HSE06 run on B3 MgSe, +2.4% shear strain between [001] and [110] finished: calculated minimum vertical band gap = 3.566 eV [experimental value: unstrained MgSe (zinc blende, F-43m): band gap = 4.05 eV (300 K)]
DD-RSH-CAM run on ScBi2SbS6 [P1], +2.4% uniaxial strain along [001], other dimensions held finished: calculated minimum vertical band gap = 2.629 eV
mBJ run on Al2GaN3 [I-4m2], at 3 GPa finished: calculated minimum vertical band gap = 4.421 eV [experimental value: Al2GaN3 (alloy, P63mc): band gap = 4.87 eV (film, optical transmittance and reflectance)]
r2SCAN run on ZnCdSeTe [I2_12_12_1], at 4 GPa finished: calculated minimum vertical band gap = 1.331 eV